DFT results

r2SCAN+rVV10 run on CuPdNiLa (Pmma) finished: formation energy = -0.44 eV/atom
r²SCAN run on Y5Sb3O14 (Pm) finished: formation energy = -2.93 eV/atom
r2SCAN+rVV10 run on NiSO3·5H2O (P1) finished: formation energy = -1.12 eV/atom
r²SCAN run on Sc2Cd2O5 (C2/m) finished: formation energy = -2.66 eV/atom
r2SCAN+rVV10 run on tetragonal tin difluoride finished: formation energy = -2.43 eV/atom [measured: SnF2 (C2/c): formation enthalpy = -672.1 kJ/mol, or -2.322 eV per atom (at 298 K, by solution calorimetry)]
r²SCAN run on Co3Rh4ZnAl4 (P4/mmm) finished: formation energy = -0.75 eV/atom
r²SCAN run on RuGaO3 (R32) finished: formation energy = -1.47 eV/atom
r²SCAN run on Ca3SiSe5 (Pnma) finished: formation energy = -1.59 eV/atom
r²SCAN run on Be2SiON2 (P6_3mc) finished: formation energy = -1.89 eV/atom
r²SCAN run on Ga2SrBaSe5 (P6_3/m) finished: formation energy = -1.26 eV/atom
r²SCAN run on Al3Au2Si5 (P3) finished: formation energy = -0.15 eV/atom
r2SCAN+U run on Sr3Ti2TcO9 (C2/m) finished: formation energy = -3.15 eV/atom
HSE06+D3 run on MoBr3 (molybdenum(III) bromide) (R-3c) finished: formation energy = -0.67 eV/atom [measured: MoBr3 (phase not stated): formation enthalpy = -283.7 kJ/mol (298.15 K, equilibrium measurements)]
r²SCAN run on Zr2CN4 (P6_3/mmc) finished: formation energy = -1.28 eV/atom
r2SCAN+rVV10 run on luzonite-type Ga3InAs4 finished: formation energy = -0.40 eV/atom
r²SCAN run on PdPtCu2 (Fm-3m) finished: formation energy = -0.13 eV/atom
r2SCAN+U run on CoLiF4 (I4_1md) finished: formation energy = -2.50 eV/atom
r2SCAN+rVV10 run on NbWS5 (P63mc) finished: formation energy = -0.74 eV/atom
r2SCAN+rVV10 run on Ga2Pt2Te5 (P3m1) finished: formation energy = -0.43 eV/atom
r²SCAN run on SnPt2Pd5Co2 (Cmmm) finished: formation energy = -0.22 eV/atom
r²SCAN run on Al2As3F15 (P31m) finished: formation energy = -2.79 eV/atom
r²SCAN run on Ni2Al3 (P-4c2) finished: formation energy = -0.39 eV/atom [measured: Ni2Al3 (δ, P-3m1): formation enthalpy = -282.6 kJ/mol]
r2SCAN+rVV10 run on PAt3O4 (Pbcn) finished: formation energy = -1.00 eV/atom
r²SCAN run on Cu2WV (I4/mmm) finished: formation energy = 0.16 eV/atom